Calculated properties

AlPb2NbO6 (space group Pmm2) was studied in DFT-PBE, where its computed direct band gap equals 1.889 eV.

Within GFN1-xTB (tight binding), SnSi9 (space group R3m) (remark: doubtful: the gap is so narrow that the bands may be crossed or inverted) is found to have a computed direct band gap of 0.710 eV.

SrBaTi2O6 (strontium barium titanium oxide) (space group Fm-3m) was studied in DFT-PBEsol, where its computed direct band gap equals 1.816 eV. In the lab, SrBaTi2O6 (alloy, Pm-3m) shows a smallest direct gap of 3.96 eV (film, optical transmittance).

Cd2ZnSe3 (cadmium zinc selenide) (space group I-4m2) was studied in GLLB-SC, where its computed direct band gap equals 1.423 eV. Measurements on Cd2ZnSe3 (alloy, P63mc) find a band gap of 1.99 eV (295 K, photoluminescence).

Ge8SSe7 (space group Pm) (-2.4% biaxial strain in the (001) plane) was studied in rev-vdW-DF2, where its computed direct band gap equals 0.520 eV.

Within DFT-PBE, MgZn3O4 (space group Pmm2) (+1.5% biaxial strain in the (001) plane) is found to have a computed direct band gap of 1.186 eV. Experiment gives MgZn3O4 (alloy, P63mc) a band gap of 3.83 eV (film, optical absorption).

Within HSEsol, Hf3Si3N8 (space group P-6) is found to have a computed direct band gap of 3.386 eV.

WMo3S8 (tungsten molybdenum sulfide) (space group Pmm2) (+3% biaxial strain in the (010) plane) was studied in PBE0@PBE, where its computed direct band gap equals 2.414 eV.

Within HSE06@PBE, SnSiSe4 (space group C2) (-1.5% biaxial strain in the (010) plane) is found to have a computed direct band gap of 1.734 eV.

GaAlO3 (gallium aluminum oxide) (space group R-3) (+2.4% biaxial strain in the (10-10) plane) was studied in DFT (LDA), where its computed direct band gap equals 3.335 eV. When GaAlO3 (alloy, R-3c) is measured, the band gap is 6.45 eV (film, XPS energy-loss onset).

Within DFT-HSE06, Mg4TiSiO8 (space group P3m1) is found to have a computed direct band gap of 6.312 eV.

Pb2SnZrO6 (lead tin zirconium oxide) (space group Fm-3m) was studied in DFT-r2SCAN, where its computed direct band gap equals 3.035 eV.

AgLiClBr (space group P3m1) (+3% biaxial strain in the (10-10) plane) was studied in GW (G0W0@PBE), where its computed direct band gap equals 3.897 eV.

Within RPBE, copper(I) tetrafluoroborate (space group Cmcm) (on the lattice of NaBF4) is found to have a computed direct band gap of 1.181 eV.

KLiNb2O6 (potassium lithium niobium oxide) (space group R3) was studied in HSE06@PBE, where its computed direct band gap equals 5.990 eV.

CsInS2 (space group I-42d) was studied in HSE06@PBE, where its computed direct band gap equals 2.891 eV.

wurtzite boron phosphide (+1.5% uniaxial strain along [11-20]) was studied in GW (G0W0@PBE), where its computed direct band gap equals 3.417 eV. Measurements on BP (F-43m) find a smallest direct gap of 4.25 eV (film, photo- and electroreflectance).

BiGaO3 (bismuth gallium oxide) (space group P63/mmc) (at 3 GPa) was studied in HSE06@PBE, where its computed direct band gap equals 3.009 eV.

WMoSeTe3 (space group P3m1) (-1.5% biaxial strain in the (0001) plane) was studied in HSE06@PBE, where its computed direct band gap equals 1.434 eV.

2H-WSSe (space group P63mc) (-1% biaxial strain in the (0001) plane) was studied in HSE06@PBE, where its computed direct band gap equals 2.398 eV. Experiment gives WSSe (alloy, P63/mmc) an optical gap of 1.77 eV (1 layer, micro-photoluminescence peak).

Li2SbNbO6 (space group R-3) was studied in DFT-r2SCAN, where its computed direct band gap equals 3.874 eV.

Within PBE0, Li2CuTeS3I (space group Cm) is found to have a computed direct band gap of 2.976 eV.

MgO (space group Fm-3m) (+1.6% biaxial strain in the (111) plane) was studied in GLLB-SC, where its computed direct band gap equals 7.558 eV. In experiments on unstrained MgO (Fm-3m), the band gap is 8.0 eV (probably optical gap).

Within TPSS, wurtzite aluminum antimonide (space group P63mc) is found to have a computed direct band gap of 1.125 eV. When AlSb (zincblende, F-43m) is measured, the smallest direct gap is 2.22 eV.